Computed values

BaCuSbSe$_3$ (Cc) / r²SCAN with spin-orbit coupling / electronic band gap E$_g$ at the r²SCAN+SOC level 1.11 eV
copper(I) tetraiodomercurate(II) (I-4) / r²SCAN with spin-orbit coupling / electronic band gap E$_g$ at the r²SCAN+SOC level 0.80 eV; vs lab value: Cu2HgI4 (I-42m): band gap 1.96 eV (film, optical measurement)
PbHg$_2$S$_3$ (C2) / r²SCAN with spin-orbit coupling / electronic band gap E$_g$ at the r²SCAN+SOC level 1.45 eV